Calculated properties

LiZnInAsP in Pmm2 by r2SCAN → atomic volume 21 Å³ per atom
orthorhombic Ge2B2As4O13 in Pba2, #32 by a learned potential, on a structure that the potential relaxed and DFT didn't → volume after relaxation with a machine-learning interatomic potential instead of DFT 15.73 Å³ per atom, ΔE_f with both energy and relaxation from an ML potential instead of DFT -1.804 eV/atom, energy relative to competing phases from a machine-learning potential, on a geometry optimized with the potential but not with DFT 67 meV atom⁻¹
tetragonal magnesium silicon nitride (MgSiN2) in P41212, #92 by r2SCAN+rVV10 → calculated smallest valence-to-conduction band separation at the same k-point 4.18 eV [experimental value: MgSiN2 (Pna21): smallest direct gap 6.35 eV (film, optical transmittance)]
tetragonal MgCdIn2 in P4/mmm, #123, start: PBEsol by G0W0 from PBEsol → G0W0/PBEsol hot-electron lifetime at 2 eV 11.3 fs, electron IMFP at 2 eV from PBEsol-based G0W0 16.5 nm, PBEsol+G0W0 quasiparticle lifetime of holes 2 eV below the Fermi level 8.7 fs, inelastic mean free path λ_h for holes at 2 eV from one-shot GW with a PBEsol starting point 11.6 nm, electron IMFP at 5 eV from PBEsol-based G0W0 3.5 nm
cubic Co3Ni in Pm-3m, #221, double counting: fixed, bands: r2scan, kelvin: 600 by r2SCAN+DMFT at 600 K with a fixed double counting, paramagnetic, with an assumed rate for phonons → DMFT-calculated specific electrical resistance at 600 K 28 micro-ohm cm
orthorhombic CdAs in Pbca, #61, temperature: 300, bands: hse06, carriers: holes, doping: 19 by perturbation theory (r2SCAN) → high-frequency dielectric constant used as input to AMSET 17.5
(11-20) trigonal Au2Cd3 surface in P-3m1, #164 by r2SCAN+rVV10 → surface formation energy 1.0 J/m²
Al4CON2 in I-42m by r2SCAN → largest eigenvalue of κ_lat (r2SCAN, phonon BTE, T = 300 K) 88.99 W m-1 K-1